compound; symmetry; system; functional; remark; result; lab value
wurtzite cadmium(II) telluride; P63mc, #186; iridium-for-cadmium substitution (IrCd), sublattice concentration 1/18; DD-r²SCANH; doubtful: the step to a band edge, which was taken from another method's bands, may not hold here; "calculated largest eigenvalue gap in the neighborhood of the Fermi level 1.272 eV; calculated gap between the highest occupied and lowest unoccupied levels 1.272 eV"; CdTe (wurtzite, P63mc): band gap 1.53 eV (nanostructure, micro-photoluminescence)
Pt3Pd2Zn4; P-3m1; (10-10) surface, 11.1 Å film; HSE; -; work function Φ 4.75 eV; -
Zn4STeSe2; Pm, #6; -; Stillinger-Weber (force field); -; volume per atom 23.6 Å3/atom; -
SnTiO3 (010); P21/m, #11; thickness t = 5.6 Å; HSE; -; calculated bandgap energy 3.63 eV; bulk SnTiO3 (R-3): band gap 1.82 eV (powder, diffuse reflectance)